Simulation summary

1. SrSnNb2O8 [#12]: mBEEF heat of formation -2.79 eV/atom
2. InAl3BiAs3 [#6]: PET-MAD-S 1.6 (machine-learned potential) lowest zone-center optical phonon frequency (negative if imaginary) 41.45 cm^-1
3. AgInSe2 [#166], +1.5% (11-20) biaxial strain: DFT-LDA mean atomic volume 21.9 A^3/atom [observed: unstrained AgInSe2 (I-42d): volume 27.00 Å³/atom (diffraction)]
4. W3Zn2CdGa6 [#69]: r2SCAN meta-GGA heat of formation 0.15 eV/atom
5. CaNiO2 [Cmcm]: r2SCAN meta-GGA (remark: doubtful) lowest zone-center optical phonon frequency (negative if imaginary) -115.1 cm^-1
6. Ag2HgGeS2Se2 [#42]: HSE06 hybrid DFT calculated direct gap E_g,dir 0.858 eV
7. V2Rh3 [#71]: r2SCAN meta-GGA mean density of states in a window of roughly ±0.2 eV centred on E_F 0.967 states/eV per atom
8. Ra2LaMoO6 [#225]: DFT (PBEsol) (remark: without LO-TO splitting) highest Γ-point phonon frequency 752 cm^-1
9. AlBN2 [#115], +0.75% (110) biaxial strain: PET-MAD-S 1.6 (machine-learned potential) lowest zone-center optical phonon frequency (negative if imaginary) 438.6 cm^-1, lattice thermal conductivity at 300 K, averaged over x, y and z 95.45 W m-1 K-1, lattice thermal conductivity perpendicular to the c axis at 300 K 104.8 W m-1 K-1, lattice contribution to the c-axis thermal conductivity at 300 K 76.78 W m-1 K-1, average lattice thermal conductivity of the isotopically pure crystal at 300 K 97.73 W m-1 K-1
10. ZrN [#189], +1.2% (0001) biaxial strain: r2SCAN meta-GGA mean atomic volume 13.4 A^3/atom [observed: unstrained ZrN (Fm-3m): volume 11.99 Å³/atom (diffraction)]
11. Sr2Bi2O7 [Imma], +1% biaxial strain in the (010) plane: DFT (PBEsol) mean atomic volume 15.2 A^3/atom
12. CsK4CuO2S [#123], fixed RbK4CuO2S cell: HISS+SOC calculated direct gap E_g,dir 3.349 eV
13. Ta3Pt [#223]: TM mean density of states in a window of roughly ±0.2 eV centred on E_F 1.235 states/eV per atom
14. Nb6V [C2/m]: r2SCAN meta-GGA (remark: without LO-TO splitting) highest Γ-point phonon frequency 207 cm^-1
15. Si3H12GaN [#160]: vdW-DF2 lowest zone-center optical phonon frequency (negative if imaginary) -109.5 cm^-1
16. L10 TiAl, under uniaxial strain of -3% in the [001] direction, other dimensions fixed: r2SCAN+rVV10 mean density of states in a window of roughly ±0.2 eV centred on E_F 0.793 states/eV per atom, mean Fermi speed 4.106 10⁵ m/s, strain energy per atom 8.859 meV/atom, axial stress under uniaxial loading (tensile positive) -5.668 GPa
17. LaPtP [#187]: DFT (PBEsol) heat of formation -1.41 eV/atom
18. HfSTe [#186]: rVV10 heat of formation -1.21 eV/atom
19. AlRhF6 [#148]: vdW-DF (remark: doubtful) hole effective mass (harmonic mean over directions) 6.957 m_e
20. Sn5GeSi3C [Cm], -4.5% biaxial strain in the (001) plane: r2SCAN meta-GGA largest Si–ligand distance in the first coordination shell 2.613 angstrom, (001) out-of-plane strain 3.659 %
21. BaLaMg2 [#123]: DFT-LDA (remark: without LO-TO splitting) highest Γ-point phonon frequency 192 cm^-1
22. Ti3NbZn2 [P4/mmm]: HSEsol mean density of states in a window of roughly ±0.2 eV centred on E_F 0.834 states/eV per atom
23. RbInSe [#63], [010] axis strained uniaxially by +2%: r2SCANh calculated direct gap E_g,dir 0.551 eV
24. KBa2BiO5 [#71], -2% (010) biaxial strain: DFT (PBEsol) strain energy per atom 8.150 meV/atom, average in-plane stress (tensile positive) -3.584 GPa
25. KRbSrZn2Se4 [Cm]: optB88-vdW effective mass of electrons 0.21 m_e
26. Hg4ZnS4Te [#44]: PET-MAD-S 1.6 (machine-learned potential) lowest zone-center optical phonon frequency (negative if imaginary) 12.76 cm^-1
27. Cd2Mg5Se7 [#160]: r2SCAN meta-GGA (remark: without LO-TO splitting) highest Γ-point phonon frequency 331 cm^-1
28. RuPdNi2Si2 [#99]: r2SCAN meta-GGA mean atomic volume 12.2 A^3/atom
29. La3N2S [C2/m]: DFT-LDA mean density of states in a window of roughly ±0.4 eV centred on E_F 0.207 states/eV per atom
30. Rb2Ba2BiSb [P-4m2]: DFT (PBEsol) (remark: doubtful) average electronic part of the relative permittivity 6.552, polarization-averaged long-wavelength refractive index 2.560
31. BaAg2SnS4 [#23], under uniaxial strain of -3.6% in the [010] direction, other dimensions fixed: GW (G0W0 from HSE06) calculated direct gap E_g,dir 2.434 eV
32. Mg3Hg2Te5 [#160], P = 4 GPa: TASK calculated E_g 1.39 eV